First-principles data

| formula | symmetry | system | lab value | functional | result |
|---|---|---|---|---|---|
| CrMo2O6V | R3 | - | - | LDA | formation energy per atom -2.3 eV/atom |
| thortveitite-type scandium pyrogermanate | - | under biaxial strain of +3% in the (100) plane | - | MACE-MPA-0 (machine-learned potential) | mean atomic volume 13 Å³/atom |
| ordered Ge0.125Si0.875 | P3m1 | under biaxial strain of -1.5% in the (10-10) plane | - | PET-OMAD-S (machine-learned potential) | strain-induced change in total energy 5.027 meV per atom; average in-plane stress (σxx + σyy)/2 (tensile > 0) -2.692 GPa |
| AlAs2Ga3Sb2 | R3m | uniaxially strained by -1% along [1-100] | - | PBEsol | mean atomic volume 26 Å³/atom |
| lithium hexafluorophosphate | Fm-3m | - | - | HSE06 | lowest optical phonon frequency at Γ (imaginary shown as negative) -40.58 1/cm |
| Na2MgSiS4 | I-42m | - | - | r2SCAN | mean atomic volume 20 Å³/atom |
| lithium carbodiimide | R-3m | - | Li2CN2 (I4/mmm): volume = 11.78 Å³/atom (diffraction) | PBEsol | mean atomic volume 11 Å³/atom |
| CaNiRuGe2 | I-4m2 | - | - | HSE06 | computed band gap Eg 0.0 eV |